DFT results

strontium nickel silicide (SrNi2Si) [R-3m, No. 166] by r2SCAN+rVV10 → volume 18 Å³/atom
ordered Mg0.75Zn0.25O [Pmm2, No. 25], +3% isotropic strain within the (001) plane by rigid-ion Morse (force field) → volume 11 Å³/atom
NaBaSeF [P4/nmm, No. 129] by DFT (PBEsol) → volume 24 Å³/atom
intermetallic WMoRuNi [Pmmm, No. 47] by AM05 → volume 13 Å³/atom
cesium nickel fluoride (Cs2NiF5) [P4/mmm, No. 123] by HISS → volume 21 Å³/atom
NbRuN2 [Pmc21] by SevenNet-0 (machine-learned potential) → volume 12 Å³/atom
SnPbGe3Si3 [Pm], -2% biaxial strain in the (001) plane by DFT (PBEsol) → volume 24 Å³/atom
AuGaSSe [I2_12_12_1, No. 24] by r2SCAN+SOC → volume 23 Å³/atom
ordered Ir3Si0.5Ge0.5 [I-42m, No. 121] by DFT (PBEsol) → volume 14 Å³/atom
intermetallic MnFe2In [Fm-3m, No. 225] by DFT-LDA (remark: not the ground state; doubtful) → volume 12 Å³/atom
delafossite PdCoO2 [R-3m, No. 166], +2.4% isotropic strain within the (0001) plane by DFT-LDA → volume 10 Å³/atom
lithium scandium rhodium phosphide (LiScRhP) [F-43m, No. 216] by MS2 → volume 14 Å³/atom
copper mercury aluminum selenide (CuHg2AlSe4) [I-42m, No. 121] by DFT (PBEsol) → volume 25 Å³/atom
intermetallic Al8Ga [I4/mmm, No. 139] by DFT (PBEsol) → volume 16 Å³/atom
intermetallic Zr4Nb4Al3Ga [Amm2, No. 38] by DFT (PBEsol) → volume 19 Å³/atom
Cs2Ca2AsSb [P4mm] by r2SCAN meta-GGA → volume 40 Å³/atom
B3P2Sb [Imm2, No. 44], under uniaxial strain of +3.6% in the [100] direction by r2SCAN meta-GGA → volume 14 Å³/atom
cobalt silicide (Co2Si) [Fm-3m, No. 225], -2% isotropic strain within the (001) plane by DFT (PBEsol) → volume 12 Å³/atom; vs experiment: unstrained Co2Si (Pnma): volume 10.89 Å³/atom (diffraction)
barium strontium sulfide (BaSr2S3) [Immm, No. 71] by HSE06 hybrid DFT → volume 31 Å³/atom
AcAgOSe [P4/nmm, No. 129], +1% isotropic strain within the (110) plane by DFT-LDA → volume 20 Å³/atom
zinc-blende CdS [F-43m, No. 216] by Stillinger-Weber (force field) → volume 25 Å³/atom; vs experiment: volume 24.81 Å³/atom (diffraction)
titanium selenide (Ti2Se) [P4/nmm, No. 129] by HSE12s+SOC → volume 19 Å³/atom; vs experiment: Ti2Se (Pnnm): volume 16.46 Å³/atom (diffraction)
Fe2Al3Ga [C2] by r2SCAN+rVV10 → volume 12 Å³/atom
ordered Sn0.6Si0.4 [Imm2, No. 44] by SevenNet-l3i5 (machine-learned potential) → volume 29 Å³/atom
hafnium platinum silicide (HfPt2Si2) [I4/mmm, No. 139] by TM → volume 16 Å³/atom
MgTi [Cmme] by r2SCAN meta-GGA → volume 19 Å³/atom
CdHgZn2S4 [P-42m] by PET-MAD-S 1.6 (machine-learned potential) → volume 22 Å³/atom
intermetallic BaAgZn2 [R3m, No. 160] by HSE06 hybrid DFT → volume 27 Å³/atom
Ta2Nb2CN [P3m1, No. 156], +1% isotropic strain within the (11-20) plane by AM05 → volume 14 Å³/atom
Hf2Au3Ag [P4mm] by DFT (PBEsol) → volume 18 Å³/atom
Fr4Au4Se3S [Imm2, No. 44], under 1.5 GPa by DFT (PBEsol) → volume 33 Å³/atom
ordered Cd0.5Hg0.5S [P-4m2, No. 115] by DFT (PBEsol) → volume 25 Å³/atom